Simulation summary

## rhombohedral Cd1 O6 Si2 Zn1 in R3, #146
PBE results
remark: doubtful
mh* (harmonic average over directions): 2.320 m_e

## rhombohedral CdTiO3 (cadmium titanate) in R-3c, #167
PBEsol results
density: 6.272 g cm⁻³
mean nearest-neighbour (NN) spacing: 2.009 Å
a-axis length: 5.347 Å
lattice parameter c: 13.36 Å
mean distance d_avg of the 3 nearest atoms from the Cd site: 2.200 Å
measured: CdTiO3 (orthorhombic, Pnma): density = 6.5 g/cm³ (298 K)

## tetragonal Ca2 Mn1 Nb1 O6 in P4/mmm, #123
PBE results
remark: doubtful
spin polarization near EF: -16.37 %

## hexagonal Co3 Cu1 in P-6m2, #187, under +3.38% shear between [1-100] and [0001]
r²SCAN results
DOS near EF (about ±0.2 eV): 0.849 states/eV per atom
average electron speed at the Fermi level: 3.190 10⁵ m/s
spin polarization near EF: -69.35 %
maximum local spin moment: 1.849 μ_B
strain energy: 2.806 meV per atom
τ_shear: 2.345 GPa

## rhombohedral Al2 Ga1 In1 O6 in R3, #146, under an applied pressure of 5 GPa
GW (G0W0@PBE) results
calculated E_gap: 5.4 eV

## monoclinic Re1 Sn1 Te4 in P2/m, #10
WC results
DOS near EF (about ±0.2 eV): 0.541 states/eV per atom

## B1 lanthanum nitride
PET-MAD-S 1.6 (machine-learned potential) results
atomic volume: 18 Å³ per atom
measured: volume = 18.30 Å³/atom (diffraction)

## HfZr2Ti2N5 in R-3m
PBEsol results
atomic volume: 11 Å³ per atom

## Ga3B3N5As in P3m1, at 0.5 GPa
rev-vdW-DF2 results
DOS near EF (about ±0.4 eV): 0.129 states/eV per atom

## TaMo2CN2 in Cm, -0.8% biaxial strain in the (100) plane
PBEsol results
DOS near EF (about ±0.2 eV): 0.291 states/eV per atom
strain energy: 3.320 meV per atom
mean in-plane stress σ∥ (positive = tensile): -6.299 GPa

## cubic La2 Ni1 S6 Ti1 in Fm-3m, #225
SevenNet-l3i5 (machine-learned potential) results
heat of formation: -1.3 eV atom⁻¹

## 3R-molybdenum disulfide in R3m, #160
PBE+D3(BJ) results
a-axis length: 3.152 Å
lattice parameter c: 17.96 Å
density: 5.160 g cm⁻³
mean nearest-neighbour (NN) spacing: 2.399 Å
minimum first-shell coordination distance d_min of S: 2.398 Å
maximum first-shell S–neighbour separation r_max: 2.399 Å
measured: a = 3.16, c = 18.33 Å (3R), density = 5.0098 g/cm³ (3R, single crystal)

## tetragonal Hf1 O8 Ti1 Zr2 in I-4, #82, uniaxial strain ∥ [001]: +1%
PET-OMat-S (machine-learned potential) results
atomic volume: 11 Å³ per atom

## orthorhombic Al3 Cd10 V2 in Pnnm, #58
PBE results
net magnetization: 0.3 μB per atom

## diamond cubic Si in Fd-3m
Tersoff (force field) results
remark: without LO-TO splitting
highest optical phonon frequency at Γ: 536 1/cm
measured: highest zone-centre phonon = 520 cm⁻¹ (Raman scattering)

## trigonal Ga3 In1 S1 Se3 in P3m1, #156
MS2 results
remark: doubtful: it includes the strain energy of another functional's geometry
heat of formation: -0.6 eV atom⁻¹